Calculated properties

According to GGA-PBEsol, BiAgPdNi5 in #38 has a Poisson's ratio (Hill) of 0.361, an aggregate compressional wave velocity VP of 4.640 km s⁻¹, a speed of sound (shear waves, polycrystal) of 2.166 km s⁻¹ and a Debye temperature (elastic) of 306.9 K.
According to GGA-PBEsol, FeNb5 in #12 has a Poisson's ratio (Hill) of 0.361, an aggregate compressional wave velocity VP of 5.576 km s⁻¹, a speed of sound (shear waves, polycrystal) of 2.599 km s⁻¹ and a Debye temperature (elastic) of 343.9 K.
At the r2SCAN meta-GGA level, Ca6HfSe8 in Fm-3m shows a Poisson's ratio (Hill) of 0.224, an aggregate compressional wave velocity VP of 4.550 km s⁻¹, a speed of sound (shear waves, polycrystal) of 2.715 km s⁻¹ and a Debye temperature (elastic) of 297.3 K.
At the GGA-PBEsol level, AlTa4S8 in #216 shows a Poisson's ratio (Hill) of 0.319.
According to PET-OMat-S (machine-learned potential), Cu4PdSc in #216 has a Poisson's ratio (Hill) of 0.349, an aggregate compressional wave velocity VP of 4.752 km s⁻¹, a speed of sound (shear waves, polycrystal) of 2.286 km s⁻¹ and a Debye temperature (elastic) of 319.1 K.
At the r2SCAN meta-GGA level, rock salt HfN shows a Poisson's ratio (Hill) of 0.256, an aggregate compressional wave velocity VP of 6.041 km s⁻¹, a speed of sound (shear waves, polycrystal) of 3.458 km s⁻¹ and a Debye temperature (elastic) of 505.5 K. Experiment gives it a Poisson's ratio of 0.28 (sound velocity) and a Debye temperature of 421 K (calorimetric).
At the PET-OMat-S (machine-learned potential) level, NiRhTa6 in #200 shows a Poisson's ratio (Hill) of 0.329, an aggregate compressional wave velocity VP of 4.419 km s⁻¹, a speed of sound (shear waves, polycrystal) of 2.229 km s⁻¹ and a Debye temperature (elastic) of 290.4 K.
At the GGA-PBEsol level, Ni4PtZr in #216 shows a Poisson's ratio (Hill) of 0.296, an aggregate compressional wave velocity VP of 5.658 km s⁻¹, a speed of sound (shear waves, polycrystal) of 3.046 km s⁻¹ and a Debye temperature (elastic) of 436.2 K.
According to GGA-PBEsol, VCrIrSi in F-43m has a Poisson's ratio (Hill) of 0.352.
At the GGA-PBEsol level, IrCo5Cr2 in #139 (remark: doubtful) shows a Poisson's ratio (Hill) of 0.198, an aggregate compressional wave velocity VP of 6.382 km s⁻¹, a speed of sound (shear waves, polycrystal) of 3.917 km s⁻¹ and a Debye temperature (elastic) of 580.3 K.
At the SevenNet-0 (machine-learned potential) level, Pd2Pu in #227 shows a Poisson's ratio (Hill) of 0.440.
At the HSE06 hybrid DFT level, rock salt MgSe shows a Poisson's ratio (Hill) of 0.221, an aggregate compressional wave velocity VP of 5.496 km s⁻¹, a speed of sound (shear waves, polycrystal) of 3.289 km s⁻¹ and a Debye temperature (elastic) of 396.5 K.
According to rVV10, MgFeIr2 in Fm-3m has a Poisson's ratio (Hill) of 0.295, an aggregate compressional wave velocity VP of 4.792 km s⁻¹, a speed of sound (shear waves, polycrystal) of 2.585 km s⁻¹ and a Debye temperature (elastic) of 352.5 K.
At the GGA-PBEsol level, Ti3MoCu2 in P4/mmm shows a Poisson's ratio (Hill) of 0.369, an aggregate compressional wave velocity VP of 5.476 km s⁻¹, a speed of sound (shear waves, polycrystal) of 2.497 km s⁻¹ and a Debye temperature (elastic) of 344.0 K.
At the GGA-PBEsol level, perovskite CsCaH3 in Pm-3m shows a Poisson's ratio (Hill) of 0.178, an aggregate compressional wave velocity VP of 4.112 km s⁻¹, a speed of sound (shear waves, polycrystal) of 2.574 km s⁻¹ and a Debye temperature (elastic) of 318.1 K.
According to GGA-PBEsol, In3Se4 in #215 has a Poisson's ratio (Hill) of 0.419.